First-principles data

DFT-PBEsol predicts that AgCNi₃ [Pm3̄m] has a volume of 10.8 Å³ per atom.

DFT-PBEsol predicts that TiMoAlC [P6₃mc] (remark: without LO-TO splitting) has a top zone-centre optical mode of 692 cm-1.

In experiments on TlInS2 (P63/mmc), the volume is 23.43 Å³/atom (diffraction). PET-MAD-S 1.6 (machine-learned potential) predicts that TlSe-type TlInS₂ [I4/mcm] has a volume of 26.2 Å³ per atom.

When unstrained AlAs (F-43m) is measured, the smallest direct gap is 3.02 eV (298 K, at zone centre). DFT-HSE06 gives zincblende AlAs (uniaxial [111] strain of +2.25%) a calculated smallest valence-to-conduction band gap at the same k-point of 2.643 eV.

In the lab, MgAg (Pm-3m) at ambient pressure shows a volume of 16.85 Å³/atom (diffraction). EAM (force field) gives B2 MgAg (at 5 gigapascals) a volume of 18.6 Å³ per atom.

DFT-r2SCAN gives TiMoC [I4̄m2] (remark: doubtful) a ρλ along the c-axis of 15.44 10⁻¹⁶ Ω m².

mBJ predicts that YGaN₂ [P3m1] has an electron effective mass m* of 0.23 mₑ.

PBE0@PBE gives SrGaGeH [P3m1] (+2% biaxial strain in the (0001) plane) a calculated smallest valence-to-conduction band gap at the same k-point of 1.217 eV.

PBE+D3(BJ) gives orthorhombic SiS₂ (ε_biax = +1.2% in the (100) plane) a largest S–ligand distance in the first coordination shell of 2.146 Å and an ε⊥ (normal to the (100) plane) of -0.775 %.

DFT-r2SCAN predicts that AgCuSn [F-43m] (remark: without LO-TO splitting) has a top zone-centre optical mode of 182 cm-1.

Measurements on ZnS (F-43m) find a volume of 19.09 Å³/atom (diffraction). PET-OMat-S (machine-learned potential) gives zinc-blende ZnS [F-43m] a volume of 20.2 Å³ per atom.

DFT-r2SCAN gives Pt₅AlP [P4/mmm] a volume of 15.0 Å³ per atom.